DFT-PBEsol run on indium tantalum vanadium oxide In6TaVO8 in No. 25, (001) in-plane biaxial strain of -0.8% finished: E_strain = 0.499 meV atom⁻¹, mean biaxial stress (tension positive) = -0.480 GPa
HISS run on C18H12 in C2/c, at 0.5 GPa finished: computed minimum vertical band gap = 3.439 eV, direction-averaged hole mass mh (harmonic mean) = 1.709 mₑ; vs experimental value: C18H12 (C2/c) at ambient pressure: optical gap 3.3 eV (20 K, transmission EELS)
DFT-r2SCAN run on monoclinic niobium ditelluride, uniaxially strained by +2.25% along [010] finished: unit-cell parameter a = 14.90 angstrom, unit-cell edge length b = 3.777 angstrom, lattice parameter c = 9.580 angstrom, D_calc = 6.923 g/cm^3, average nearest-neighbor distance = 2.754 angstrom, minimum distance from Nb to its nearest neighbors = 2.675 angstrom; vs experimental value: NbTe2 (distorted 1T (1T') monoclinic, C2/m): a = 19.39, b = 3.642, c = 9.375 Å (300 K, X-ray diffraction, on the paper's own axes); unstrained NbTe2 (C2/m): density 7.62 g/cm³
r²SCAN+rVV10 run on iridium copper carbide IrCuC4 in No. 65, at the lattice parameters of IrCuO4 finished: N(E) within ~0.2 eV of EF = 0.366 states/eV per atom